First-principles data

r²SCAN gives tetragonal MoNb7 (I4/mmm) an average volume per atom of 18 Å^3/atom.
Experiment gives CoO2 (Cm) a volume of 10.12 Å³/atom (diffraction). r²SCAN+U+rVV10 gives CoO2 (C2/m) an average volume per atom of 10 Å^3/atom.
r²SCAN gives CaGa3Al (I4mm) an average volume per atom of 20 Å^3/atom.
Experiment gives Cu2Yb (Imma) a volume of 18.22 Å³/atom (diffraction). r²SCAN predicts that orthorhombic Cu2Yb (Imma) has an average volume per atom of 17 Å^3/atom.
r²SCAN predicts that orthorhombic PtIrSr (Imma) has an average volume per atom of 19 Å^3/atom.
r²SCAN gives tetragonal AlRh2Ca (P4/mmm) an average volume per atom of 16 Å^3/atom.
r²SCAN predicts that orthorhombic BaLaCuCmO5 (Cmmm) has an average volume per atom of 15 Å^3/atom.
r²SCAN predicts that monoclinic Mo2Ta5 (C2/m) has an average volume per atom of 17 Å^3/atom.